Calculated properties

crystal & space group & functional & result & measured \\
\hline
Ra2CrPaO6 & Fm-3m & hybrid DFT (HSE06) & calculated least direct gap 4.66 eV; calculated band gap with spin-orbit coupling 4.54 eV & - \\
monoclinic C8H8I2 & P21/c, no. 14 & hybrid DFT (HSE06) & calculated least direct gap 3.46 eV; calculated band gap with spin-orbit coupling 3.23 eV; calculated least direct gap with spin-orbit coupling 3.39 eV & - \\
triclinic CoCrV4O12 & P1, no. 1 & hybrid DFT (HSE06) & calculated least direct gap 1.63 eV & - \\
monoclinic sodium zinc orthosilicate (Na2ZnSiO4) & Pc, no. 7 & hybrid DFT (HSE06) & calculated least direct gap 5.30 eV; calculated band gap with spin-orbit coupling 5.11 eV & - \\
layered LiRhO2 & R-3m & GW (G0W0 from r2SCAN) & calculated least direct gap 3.16 eV; quasiparticle weight at valence top 0.73; quasiparticle weight at conduction bottom 0.75; calculated band gap with spin-orbit coupling 3.14 eV; calculated least direct gap with spin-orbit coupling 3.16 eV & - \\
rhombohedral Ra2YWO6 & R-3m, no. 166 & hybrid DFT (HSE06) & calculated least direct gap 1.29 eV & - \\
fluorite-type barium fluoride & - & GW (G0W0 from r2SCAN) & calculated least direct gap 10.57 eV; quasiparticle weight at valence top 0.80; quasiparticle weight at conduction bottom 0.89; calculated band gap with spin-orbit coupling 10.44 eV; calculated least direct gap with spin-orbit coupling 10.52 eV & smallest direct gap = 11.0 eV (far-UV reflectance), band gap = 10.5 eV \\
orthorhombic iron tetrafluoride (FeF4) & P212121, no. 19 & hybrid DFT (HSE06) & calculated least direct gap 3.17 eV & - \\